| Formula | Space group | Case | Theory | Volume [Å³ per atom] | lab value |
|---|---|---|---|---|---|
| tetragonal Rb2TeBr4 | I4/mmm, No. 139 | - | GGA-PBEsol | 38 | - |
| tetragonal HfSiO4 | P4/nbm, No. 125 | - | SevenNet-0+D3(BJ) (machine-learned potential) | 10 | HfSiO4 (I41/amd): volume = 10.73 Å³/atom (diffraction) |
| tetragonal TlLi2AsO4 | I-42m, No. 121 | - | MACE-MPA-0 (machine-learned potential) | 14 | - |
| BeZnTe2 | R3m | +3% biaxial strain in the (0001) plane | GGA-PBEsol | 26 | - |
| monoclinic SiBr2Cl | C2/m, No. 12 | at 1 GPa | DFT-LDA | 25 | - |
| V6Pd2CuAu | Amm2 | -3% uniaxial strain along [001] | GGA-PBEsol | 13 | - |
| SrPtGe3 | I4mm | at 5 GPa | MACE-MPA-0 (machine-learned potential) | 20 | - |
| Mg2LaCdP3 | P63/mmc | - | PET-MAD-S 1.6 (machine-learned potential) | 24 | - |